PBEsol+DMFT gives a (100)-oriented surface of NiNbSi (space group P4/nmm) (3.5 Å thin film) a calculated VBM–CBM gap of 0.0 eV.
DFT-LDA gives the (11-20) surface of YAlCO (space group R-3m) (5.2 Å film) a calculated VBM–CBM gap of 0.3 eV.
HSE12s gives SnCr4S8 (space group F-43m) (remark: doubtful) a calculated VBM–CBM gap of 0.4 eV.
HSE06 hybrid DFT predicts that Sn5Si4Ge (space group Cm) (remark: doubtful) has a calculated VBM–CBM gap of 0.2 eV.
HISS gives a (010) slab of Mo2WNb3 (approximately 8 Å in thickness, {100}-oriented in the parent tetragonal frame, tantalum in place of the outermost molybdenum) a calculated VBM–CBM gap of 0.0 eV.
DFT-LDA gives a (100)-oriented surface of lithium metazirconate (space group Cmmm) (4.2 Å thin film) a calculated VBM–CBM gap of 4.4 eV. As measured, bulk Li2ZrO3 (C2/c) has a smallest direct gap of 5.5 eV (powder, UV-vis diffuse reflectance).
HSE06 hybrid DFT predicts that a (010)-oriented surface of W2Si (space group Fddd) (4.2 Å thin film) has a calculated VBM–CBM gap of 0.0 eV.
r2SCAN meta-GGA gives a (010)-oriented surface of Ga2InN2As (space group Imm2) (3.6 Å thin film) a calculated VBM–CBM gap of 0.0 eV.